When the neutral vacancy (V_Al) in hexagonal close-packed aluminum (supercell of 36 atoms) is calculated with PBE+D3(BJ), the electronic density of states near the Fermi level (within about 0.4 eV) is 0.397 states/eV per atom.

When C (graphene, P63/mmc) is measured, the work function is 4.6 eV (monolayer). We ran rev-vdW-DF2 on a 2D sheet of C (carbon) (space group R-3m, no. 166) (3-layer stack) and found that its electron work function is 4.44 eV.

We ran PBEsol on Br substituting for Se (site 1 of 2) in Zn2SeTe (space group P2) (1 in 6) and found that its a-axis lattice constant is 7.068 angstrom, its cell parameter along the b axis is 4.121 angstrom, its c-axis lattice parameter is 9.528 angstrom, its average nearest-neighbor distance at the 4-coordinate dopant site is 2.990 angstrom and its change in cell volume per atom is 2.482 %.

When Sn3In3Au3Pd5Cd (space group Cm, no. 8) (closely spaced dopants) is calculated with r2SCAN (remark: doubtful), the pairwise interaction energy ΔE_int (positive = repulsive) is -0.331 eV.

We ran PBE+D3(BJ) on a sheet of Ga3Te2Se (space group Cm) (2 layers) (remark: doubtful) and found that its CBM depth below vacuum is 3.90 eV.

When ordered Al0.75In0.25P (space group P-43m, no. 215) is calculated with PBEsol, the longitudinal sound velocity v_l (polycrystalline) is 6.672 km/s, the polycrystalline transverse sound velocity is 3.674 km/s and the θ_D^el is 437.9 K.

We ran PBE on a Fe dopant on a Ru site (Fe_Ru) (8-fold site) in Ru2Hf3 (space group P-3, no. 147) (1 of 12 replaced) and found that its electronic density of states near the Fermi level (within about 0.4 eV) is 0.846 states/eV per atom.

We ran HSE06@PBE on a (001)-oriented ordered Ge0.5Si0.5O2 surface (space group P21/c, no. 14) (t_film = 4.7 Å) and found that its calculated direct gap E_g,dir is 6.265 eV.

We ran r2SCAN on a Sn dopant on a Hf site (Sn_Hf) (site 2 of 2) in ordered Hf0.6Zr0.4N (space group C2/m, no. 12) (1 of 9 replaced) and found that its electronic density of states near the Fermi level (within about 0.4 eV) is 0.282 states/eV per atom.

When Na3BN2 (P21/c) is measured, a = 5.724, b = 7.944, c = 7.893 Å (X-ray powder diffraction, on the paper's own axes). When Na3BN2 (space group P21/c) is calculated with r2SCAN, the a-axis lattice constant is 5.673 angstrom, the cell parameter along the b axis is 7.879 angstrom and the c-axis lattice parameter is 7.808 angstrom.

We ran LDA on ordered Sc0.5In0.5N (space group Pmmn, no. 59) and found that its calculated electronic band gap is 1.69 eV.

We ran revPBE on Sr2NbTiO6 (space group P4/mmm) and found that its electronic density of states near the Fermi level (within about 0.4 eV) is 0.198 states/eV per atom.

When a (11-20)-oriented 2H-aluminum phosphide surface (t_film = 11.7 Å) is calculated with rSCAN (remark: doubtful: it includes the strain energy of another functional's geometry), the E_surf is 0.94 J/m^2.

We ran PBEsol on a Pt dopant on an Ir site (Pt_Ir) (site 1 of 2) in ordered Hf0.5Ti0.5IrSi2 (space group Pm, no. 6) (1 of 8 replaced) and found that its a-axis lattice constant is 4.682 angstrom, its cell parameter along the b axis is 3.867 angstrom, its c-axis lattice parameter is 6.439 angstrom, its average nearest-neighbor distance at the 7-coordinate dopant site is 2.669 angstrom and its change in cell volume per atom is 0.472 %.

When a (010)-oriented ordered HgS0.5Se0.5 surface (space group Cm, no. 8) (t_film = 8.5 Å) is calculated with PBE, the CBM depth below vacuum is 4.55 eV.

We ran r2SCAN on ordered Sn0.5Ge0.5 (space group P-3m1, no. 164) and found that its electronic density of states near the Fermi level (within about 0.2 eV) is 0.180 states/eV per atom and its mean Fermi velocity ⟨v_F⟩ is 4.362 10⁵ m/s.